First-principles data

the RPA on formation and cohesion (on r2SCAN's orbitals) gives hexagonal cobalt hafnium germanide Co2HfGe (space group P63/mmc, hexagonal) (remark: from ferromagnetic hcp Co) a formation energy by the RPA of -0.34 eV per atom.

the RPA on formation and cohesion (on r2SCAN's orbitals) gives C54 titanium digermanide (space group Fddd, orthorhombic) (remark: from hcp Ti) a formation energy by the RPA of -0.38 eV per atom.

the RPA on formation and cohesion (on r2SCAN's orbitals) gives orthorhombic W-Ni-Pt compound W2NiPt3 (space group Pmm2, orthorhombic) a formation energy by the RPA of -0.27 eV per atom and a cohesive energy by the RPA of 6.58 eV per atom.

the RPA on formation and cohesion (on r2SCAN's orbitals) gives monoclinic titanium tantalum nitride Ti4TaN6 (space group C2/m, monoclinic) (remark: from hcp Ti) a formation energy by the RPA of -1.51 eV per atom.

the RPA on formation and cohesion (on r2SCAN's orbitals) gives ε1-Cu3Ge (space group Pmmn) a formation energy by the RPA of -0.02 eV per atom and a cohesive energy by the RPA of 3.43 eV per atom.

the RPA on formation and cohesion (on r2SCAN's orbitals) predicts that Cr2GaN (space group P63/mmc) has a formation energy by the RPA of -0.37 eV per atom and a cohesive energy by the RPA of 4.06 eV per atom.

the RPA on formation and cohesion (on r2SCAN's orbitals) gives hexagonal osmium boride Os2B3 (space group P63/mmc, hexagonal) a formation energy by the RPA of -0.23 eV per atom and a cohesive energy by the RPA of 7.06 eV per atom.

the RPA on formation and cohesion (on r2SCAN's orbitals) gives hexagonal aluminum tantalum nitride AlTaN2 (space group P63/mmc, hexagonal) a formation energy by the RPA of -1.34 eV per atom and a cohesive energy by the RPA of 6.55 eV per atom.

the RPA on formation and cohesion (on r2SCAN's orbitals) predicts that trigonal calcium titanium nitride CaTi2N3 (space group P-3m1, trigonal) (remark: from hcp Ti) has a formation energy by the RPA of -1.54 eV per atom.

the RPA on formation and cohesion (on r2SCAN's orbitals) gives RePt4 (space group I4/m) a formation energy by the RPA of -0.13 eV per atom and a cohesive energy by the RPA of 6.17 eV per atom.

the RPA on formation and cohesion (on r2SCAN's orbitals) gives B2 ScAl (space group Pm-3m) a formation energy by the RPA of -0.46 eV per atom and a cohesive energy by the RPA of 4.04 eV per atom.

the RPA on formation and cohesion (on r2SCAN's orbitals) predicts that La2N3H3 (space group Pnma) has a formation energy by the RPA of -0.84 eV per atom.

the RPA on formation and cohesion (on r2SCAN's orbitals) predicts that monoclinic Sc-Co-Al compound Sc2Co3Al9 (space group C2/c, monoclinic) (remark: from ferromagnetic hcp Co) has a formation energy by the RPA of -0.54 eV per atom.

the RPA on formation and cohesion (on r2SCAN's orbitals) gives rock salt lanthanum monotelluride a formation energy by the RPA of -1.69 eV per atom. In the lab, LaTe (Fm-3m) shows a formation enthalpy of -279.2 kJ/mol, or -1.447 eV/atom (298 K, Knudsen effusion mass spectrometry).

the RPA on formation and cohesion (on r2SCAN's orbitals) predicts that Ta3BeB5 (space group R32) has a formation energy by the RPA of -0.70 eV per atom and a cohesive energy by the RPA of 6.86 eV per atom.

the RPA on formation and cohesion (on r2SCAN's orbitals) gives cubic tungsten mononitride (space group Pm-3m, cubic) a formation energy by the RPA of -0.35 eV per atom and a cohesive energy by the RPA of 6.95 eV per atom. Experiment gives WN (δ, WC-type, P-6m2) a formation enthalpy of -24.5 kJ/mol (298 K).

the RPA on formation and cohesion (on r2SCAN's orbitals) gives Cu3Au-type ScPt3 a formation energy by the RPA of -1.09 eV per atom and a cohesive energy by the RPA of 6.26 eV per atom. In the lab, it shows a formation enthalpy of -380 kJ/mol.

the RPA on formation and cohesion (on r2SCAN's orbitals) gives orthorhombic ZnGeN2 (space group Pna21) a formation energy by the RPA of -0.33 eV per atom and a cohesive energy by the RPA of 3.96 eV per atom.

the RPA on formation and cohesion (on r2SCAN's orbitals) gives hexagonal Ba-Mg-Au compound Ba3MgAu5 (space group P-62m, hexagonal) a formation energy by the RPA of -0.67 eV per atom and a cohesive energy by the RPA of 3.25 eV per atom.

the RPA on formation and cohesion (on r2SCAN's orbitals) predicts that orthorhombic KC2As (space group Cmcm, orthorhombic) (remark: from grey As) has a formation energy by the RPA of -0.23 eV per atom.

the RPA on formation and cohesion (on r2SCAN's orbitals) predicts that trigonal Ni-Ga compound Ni2Ga3 (space group P-3m1, trigonal) has a formation energy by the RPA of -0.36 eV per atom and a cohesive energy by the RPA of 3.70 eV per atom.

the RPA on formation and cohesion (on r2SCAN's orbitals) gives AlB2-type NbB2 (space group P6/mmm) a formation energy by the RPA of -0.74 eV per atom and a cohesive energy by the RPA of 6.79 eV per atom. When it is measured, the formation enthalpy is -255.9 kJ/mol (298 K, fluorine bomb calorimetry) and the cohesive energy is 480.3 kcal/mol, or 6.943 eV per atom (derived from formation enthalpy at 298 K).

the RPA on formation and cohesion (on r2SCAN's orbitals) predicts that Y3ThN4 (space group R-3m) has a formation energy by the RPA of -1.79 eV per atom.

the RPA on formation and cohesion (on r2SCAN's orbitals) predicts that trigonal Ti-Re compound Ti2Re (space group P-3m1, trigonal) (remark: from hcp Ti) has a formation energy by the RPA of -0.29 eV per atom.

the RPA on formation and cohesion (on r2SCAN's orbitals) gives monoclinic Sc6(CN2)3N4 (space group C2/m, monoclinic) a formation energy by the RPA of -1.23 eV per atom and a cohesive energy by the RPA of 6.10 eV per atom.

the RPA on formation and cohesion (on r2SCAN's orbitals) gives B1 columbium carbide a formation energy by the RPA of -0.66 eV per atom and a cohesive energy by the RPA of 7.69 eV per atom. As measured, NbC (Fm-3m) has a formation enthalpy of -138.9 kJ/mol (298 K) and a cohesive energy of 8.31 eV per atom (NaCl type).